With SCAN, we obtain for Cd4SSe3 (P3m1) a volume of 27.9 Å³ per atom.

With r2SCAN, we obtain for Na6Co2O5 (P42/mnm) a net moment of 0.00 μB per atom.

Calculations on trigonal VW₂MoS₈ (P3m1) (pressure: 2 GPa) with LDA yield a density of states within about 0.4 eV of the Fermi level of 0.206 states/eV per atom and a largest spin moment on one atom of 0.001 μB.

Calculations on cubic CdZn₃Te₄ (P-43m) with r²SCAN0 yield a calculated smallest direct gap of 2.967 eV.

With PET-OMAD-S (machine-learned potential), we obtain for tetragonal Hf₂MoNb₂N₅ (I4mm) a volume of 10.8 Å³ per atom.

Calculations on trigonal GaBNP (P3m1) with r²SCAN+rVV10 yield a volume of 13.2 Å³ per atom.

With PBEsol, we obtain for alumotantite (AlTaO₄) (ε_biax = +1.6% in the (010) plane) a lattice constant a of 4.543 Å, a lattice constant b of 11.15 Å, a lattice constant c of 4.840 Å, a density of 7.366 g/cm³, a mean distance to the nearest neighbour of 1.907 Å and a shortest distance from Al to its first shell of neighbours of 1.904 Å. In the lab, AlTaO4 (Pbcn) shows a = 4.473, b = 11.308, c = 4.775 Å (diffraction, on the paper's own axes). In the lab, unstrained AlTaO4 (alumotantite, Pbcn) shows a density of 7.47 g/cm³.

Calculations on K2SbNbO6 (Pmm2) with r2SCAN yield a calculated smallest direct gap of 2.222 eV.

With PBEsol, we obtain for trigonal CdZnS₂ (P3m1) a lowest optical phonon at the zone centre (negative if imaginary) of 35.46 cm⁻¹.

With PBE, we obtain for tetragonal BiCuSeO (P4/nmm) (uniaxial strain ε = -1.6% along [100]) (remark: doubtful) a uniaxial stress, positive in tension of -1.525 GPa.

Calculations on cubic ZnCr₂O₄ (Fd-3m) (ε_biax = +1.2% in the (001) plane) with PBEsol (remark: not the ground state) yield a largest spin moment on one atom of 2.396 μB, an energy relative to the unstrained cell of 2.247 meV/atom and a mean in-plane stress, positive in tension of 3.043 GPa.

With PBEsol, we obtain for trigonal CaMn₃Te₄ (P-3m1) (remark: not the ground state) a net moment of 1.51 μB per atom.

With LDA, we obtain for a sheet of VSnS4 (+1.5% biaxial strain in its plane) a work function of 6.11 eV.

Calculations on orthorhombic BeBrCl (Pbam) (-3% uniaxial deformation along [001], cell otherwise fixed) with PBE+D3(BJ) yield a hole mass (harmonic mean over directions) of 2.277 m_e, an energy relative to the unstrained cell of 4.153 meV/atom and a uniaxial stress, positive in tension of -1.703 GPa.

With PBE+D3(BJ), we obtain for trigonal NbSeTe (P3m1) ((0001)-plane biaxial strain: -3.6%, cell clamped out of plane) a calculated band gap of 0.00 eV.

With PBE, we obtain for orthorhombic TaNbSe₅ (Amm2) (pressure: 1.5 GPa) a density of states within about 0.2 eV of the Fermi level of 0.586 states/eV per atom.

With PBEsol, we obtain for HgZnS2 (P2) (+2.4% uniaxial strain along [001]) a volume of 19.9 Å³ per atom.

Calculations on WMoS6 (P4/mmm) with PET-OMAD-S (machine-learned potential) yield an elastic constant C44 of 15.82 GPa, a Poisson's ratio (Hill average) of 0.342, a longitudinal speed of sound in a polycrystal of 6.002 km/s, a transverse speed of sound in a polycrystal of 2.939 km/s and an elastic Debye temperature of 336.4 K.

With PBEsol, we obtain for monoclinic Li₂YBiS₄ (C2/m) an energy of formation of -1.34 eV per atom.

With PBE, we obtain for cubic CaAgZn₂ (Fm-3m) a density of states within about 0.2 eV of the Fermi level of 0.502 states/eV per atom and a mean Fermi velocity of 6.513 10⁵ m/s.

Calculations on monoclinic W₂TiRuO₈ (P2/m) ((001)-plane biaxial strain: +3%, cell clamped out of plane) with PBEsol yield a density of states within about 0.4 eV of the Fermi level of 0.473 states/eV per atom, an energy relative to the unstrained cell of 30.66 meV/atom and a mean in-plane stress, positive in tension of 13.88 GPa.

With CHGNet 0.3.0 (machine-learned potential), we obtain for SnSi3O8 (Pmmm) (+2% biaxial strain in the (001) plane) a volume of 9.5 Å³ per atom.

Calculations on orthorhombic HfNbO₄ (Pmn2₁) with PET-OMat-S (machine-learned potential) (remark: without LO-TO splitting) yield a top optical phonon of 765 cm⁻¹.

With PET-MAD-S 1.6+D3(BJ) (machine-learned potential), we obtain for monoclinic Sn₄Se₃S₅ (Cm) (ε_biax = +2.25% in the (001) plane) a volume of 24.7 Å³ per atom.

Calculations on MoVN2 (Pmm2) with SevenNet-l3i5 (machine-learned potential) yield a lowest optical phonon at the zone centre (negative if imaginary) of 143.5 cm⁻¹.

With revPBE, we obtain for LiTiTe2 (P-3m1) a density of states within about 0.2 eV of the Fermi level of 0.473 states/eV per atom, a mean Fermi velocity of 3.020 10⁵ m/s, a spin polarisation near the Fermi level of 20.22 % and a largest spin moment on one atom of 0.552 μB.

Calculations on tetragonal KGdMo₂O₆ (P4/mmm) with PET-OMat-S (machine-learned potential) yield a lowest optical phonon at the zone centre (negative if imaginary) of -82.25 cm⁻¹.

Calculations on t-HfO₂ with HSE03 yield a calculated band gap of 6.04 eV. Experimentally, HfO2 (phase not stated) has a band gap of 5.6 eV.

Calculations on orthorhombic MnCoNi₂ (Pmmm) ((001)-plane biaxial strain: -2.4%, cell clamped out of plane) with PBE (remark: not the ground state) yield a net moment of 1.45 μB per atom.

Calculations on L10 NiZn (P4/mmm) (+3% biaxial strain in the (001) plane, other dimensions held) with r2SCAN yield a density of states within about 0.2 eV of the Fermi level of 0.311 states/eV per atom and a mean Fermi velocity of 7.316 10⁵ m/s.

Calculations on rock-salt SnSb (Fm-3m) with PBE yield a volume of 29.6 Å³ per atom. As measured, it has a volume of 28.79 Å³/atom (diffraction).

With r2SCAN, we obtain for IrAs3 (Im-3) a lattice constant a of 8.515 Å, a density of 8.973 g/cm³ and a mean distance to the nearest neighbour of 2.454 Å. As measured, it has a = 8.467 Å (skutterudite, 298 K) and a density of 9.12 g/cm³ (skutterudite, 298 K, X-ray density).